First-principles data

We ran DD-r2SCANH on trigonal Rb<sub>2</sub>HfF<sub>6</sub> (rubidium hexafluorohafnate(IV)) (P-3m1, #164) and found that its theoretical band gap is 13.1 eV.
We ran r²SCAN on tetragonal Mg<sub>2</sub>GeSiN<sub>4</sub> (I-4, #82) and found that its theoretical band gap is 4.0 eV.
We ran HSE on trigonal RbAlSbH (P3m1, #156) and found that its theoretical band gap is 2.4 eV.
When trigonal MgBeSbH (P3m1, #156) is calculated with HSE, the theoretical band gap is 0.0 eV.
When Zr6ScGa2C3 (C2/m) is calculated with GGA-PBEsol, the theoretical band gap is 0.0 eV.
We ran r²SCAN on tetragonal lutetium zirconium titanium phosphide (LuZrTi<sub>2</sub>P<sub>2</sub>) (I4mm, #107) (+1.5% biaxial strain in the (001) plane, other dimensions held) and found that its theoretical band gap is 0.0 eV.
We ran DSH on AgAlS2 (P63/mmc) and found that its theoretical band gap is 3.0 eV. As measured, AgAlS2 (I-42d) has a band gap of 3.13 eV (single crystal, room-temperature gap).
We ran HSE on K2Ca2SbBi (P4mm) and found that its theoretical band gap is 1.7 eV.
When orthorhombic YGeNO<sub>2</sub> (Imma, #74) is calculated with optB88-vdW, the theoretical band gap is 1.4 eV.
When rhombohedral Hg<sub>5</sub>Se<sub>3</sub>Te<sub>2</sub> (R3m, #160) is calculated with HSE, the theoretical band gap is 0.0 eV.
We ran WC on orthorhombic molybdenum aluminum gallium antimonide (Mo<sub>3</sub>AlGa<sub>2</sub>Sb<sub>3</sub>) (Fmm2, #42) (-0.8% biaxial strain in the (100) plane) and found that its theoretical band gap is 0.0 eV.
We ran mBJ on cubic AlN (aluminium nitride) (F-43m, #216) (+1.2% shear strain between [001] and [110]) and found that its theoretical band gap is 4.8 eV. Experimentally, unstrained AlN (zinc blende, F-43m) has a band gap of 5.34 eV (indirect).